{"formula": "SiC", "sg": "P3m1", "case": "+3% [11-20] uniaxial strain, lateral dimensions fixed", "xc": "non-SCC DFTB (tight binding)", "strain energy [meV/atom]": 11.99, "uniaxial stress (tension positive) [GPa]": 11.18}
{"formula": "Ba2Cd2P2O", "sg": "I4/mmm", "xc": "MACE-MPA-0 (machine-learned potential)", "lowest zone-center optical phonon frequency (negative if imaginary) [cm-1]": -36.14}
{"formula": "Ti2ZrS5Se", "sg": "P3m1", "xc": "rVV10", "lowest zone-center optical phonon frequency (negative if imaginary) [cm-1]": 26.54}
{"formula": "Sc2SeTe", "sg": "P6_3/mmc", "xc": "WC", "E_form [eV per atom]": -1.41}
{"formula": "Ir2SnGeTe8", "sg": "P-1", "xc": "GGA-PBEsol", "longitudinal wave velocity of the polycrystalline aggregate [km s⁻¹]": 3.186, "transverse wave speed cT in a polycrystalline solid [km s⁻¹]": 1.672, "θD from the mean sound velocity [K]": 187.5}
{"formula": "1T-MnO2", "sg": "P-3m1", "xc": "BEEF-vdW", "highest spin moment of any atom [Bohr magnetons]": 2.895, "observed": "MnO2 (P42/mnm): ordered moment 2.34 μB (for Mn)"}
{"formula": "PbAg5", "sg": "R32", "xc": "EAM (force field)", "Hill shear modulus [GPa]": 15.09, "Young's modulus E in the Hill approximation [GPa]": 42.70, "elastic constant C11 [GPa]": 97.12, "elastic constant C12 [GPa]": 77.92, "elastic constant C13 [GPa]": 65.44, "elastic constant C33 [GPa]": 145.6}
{"formula": "MoN2", "sg": "P-6m2", "xc": "HSE", "theoretical band gap [eV]": 1.26}
{"formula": "PbTi2SnO6", "sg": "Amm2", "xc": "GGA-PBEsol", "directionally averaged hole effective mass (harmonic mean) [m₀]": 0.525, "Hill shear modulus [GPa]": 40.53, "Young's modulus E in the Hill approximation [GPa]": 102.2, "Poisson's ratio from the Hill-averaged bulk and shear moduli": 0.261, "longitudinal wave velocity of the polycrystalline aggregate [km s⁻¹]": 4.365}
{"formula": "B2AsSb", "sg": "P-4m2", "case": "-1.5% axial strain in the [001] direction", "xc": "PET-OMat-S (machine-learned potential)", "volume per atom [Å3/atom]": 16.0}
{"formula": "HgNa2SiSSe3", "sg": "Cm", "xc": "PET-OMAD-S (machine-learned potential)", "lowest zone-center optical phonon frequency (negative if imaginary) [cm-1]": 46.44}
{"formula": "BaSI", "sg": "Immm", "xc": "HSE", "theoretical Eg (direct) [eV]": 3.352}
{"formula": "In2YCsCl6", "sg": "R3", "xc": "GGA-PBEsol", "E_form [eV per atom]": -1.68}
{"formula": "CuMgCsSe2", "sg": "Cmme", "xc": "PET-OMat-S (machine-learned potential)", "volume per atom [Å3/atom]": 29.7}
{"formula": "GaAl2Zn6V3", "sg": "C2/m", "xc": "PBEsol+DMFT", "largest lasting magnetic moment of any d shell in the paramagnetic regime [Bohr magnetons]": 0.321, "instantaneous d-shell moment (maximum over sites) [Bohr magnetons]": 1.964, "effective mass enhancement": 1.338}
{"formula": "In3P2Sb", "sg": "Cm", "xc": "r²SCAN", "E_form [eV per atom]": -0.28}